Compound, Symmetry, Case, experiment, Functional, Remark, Average volume per atom [Å^3/atom]
GaInO₅Zn₂, P6₃/mmc, (0001) in-plane biaxial strain of +4.5%, -, PBE, -, 12.9
CuSeS, Pca21, +2% biaxial strain in the (001) plane, -, PBE, -, 18.5
ordered Ga₀.₂Al₀.₈Sb, Imm2, (100) in-plane biaxial strain of -0.75%, -, PBEsol, -, 28.9
MoSSe, P-6m2, -, -, GFN1-xTB (tight binding), doubtful: it relaxed to a cell whose proportions differ from the given one's by over 8%, 19.1
HfZrSi2O8, I-4m2, -0.5% biaxial strain in the (110) plane, -, PBE, -, 11.0
TlInSSe, P4/mmm, at 2 GPa, -, PET-OMAD-S (machine-learned potential), -, 23.3
ordered CoGe₀.₅Si₀.₅, P4/mmm, -, -, SevenNet-l3i5 (machine-learned potential), doubtful: it relaxed to a cell whose proportions differ from the given one's by over 8%, 11.5
Cd₅SSe₆Zn₂, R3m, -, -, PBEsol, -, 25.9
ordered In₀.₅Ga₀.₅N, Cm, "ε_[100] = -1.5%, uniaxial", -, PET-OMat-S (machine-learned potential), -, 13.7
HfMoN₂, P-6m2, -, -, TPSS, -, 12.7
GaIn₅P₂Sb₄, Cm, (001) in-plane biaxial strain of +2%, -, PET-MAD-S 1.6+D3(BJ) (machine-learned potential), -, 31.0
PtSn₄, Ccce, -, volume 23.39 Å³/atom (diffraction), vdW-DF-C09, -, 24.2
Au₃Cu₃Sn₂, Amm2, -, -, PBEsol, -, 16.5
TiW2TaSi4, Pmm2, -, -, PBE, -, 15.3
niobium dioxide, I4₁/amd, "ε_[110] = +0.5%, uniaxial", unstrained NbO2 (I41/a): volume 11.72 Å³/atom (diffraction), r²SCAN, -, 11.8
BiH₆Na, R-3, (0001) in-plane biaxial strain of +1.5%, -, MACE-MPA-0 (machine-learned potential), -, 14.6